DFT results

Compound & Space group & Case & experiment & Method & Calculated E_g (direct) [eV] \\
\hline
aluminum indium nitride (AlIn2N3) & Cmcm, #63 & - & - & HSE06@PBE & 1.542 \\
cubic HfO2 & Fm-3m & - & HfO2 (phase not stated): smallest direct gap 5.9 eV & GW (G₀W₀@LDA) & 5.550 \\
ordered In0.25Ga0.25Al0.5N & P-6m2, #187 & - & - & PBEsol & 1.701 \\
Li3N & P6/mmm & +1% biaxial strain in the (0001) plane, other dimensions held & - & AM05 & 1.166 \\
ordered AlAs0.75P0.25 & P-43m, #215 & - & - & B3LYP & 2.940 \\
Na3AgO & Pm-3m & -2.4% biaxial strain in the (001) plane, other dimensions held & - & PBEsol & 0.551 \\
ordered ScAl0.5Ga0.5O3 & R3, #146 & (0001) plane strained biaxially by +3.6% & - & GW (G₀W₀@PBE) & 5.353 \\
CaCdCl4 & - & sheet, +1.5% uniaxial strain in its plane, at right angles to a shortest lattice vector & - & HSE06 & 5.517 \\
double perovskite TiLa2MgO6 & - & [010]–[100] shear strain: +0.75% & - & PBEsol & 3.237 \\
Cu2O & Pn-3m & - & band gap 2.2 eV (cuprite) & HSE06 & 2.076 \\
Bi2Te2S & R-3m, #166 & (0001) plane strained biaxially by -0.8% & unstrained Bi2Te2S (R-3m): band gap 0.22 eV (polycrystal, from the Seebeck coefficient against temperature) & revPBE+D3(BJ) & 0.212 \\
HfPbO2S & P4/mmm, #123 & P = 6 GPa & - & HSE06 & 1.837 \\
BiSb3Se3Te3 & R3m, #160 & +1.6% [100] uniaxial strain & - & B3LYP & 0.896 \\
scandium gallium oxide (ScGaO3) & R32, #155 & - & - & HSE06 & 5.470 \\
Zn7S4Se3 & R3m, #160 & (0001) plane strained biaxially by -0.75% & - & mBJ & 2.962 \\
SiO2 & P6222, #180 & uniaxial [1-100] strain of +4.5%, laterally clamped & unstrained SiO2 (P42/mnm): optical gap 8.75 eV (single crystal, 290 K, optical absorption threshold) & PBEsol & 5.438 \\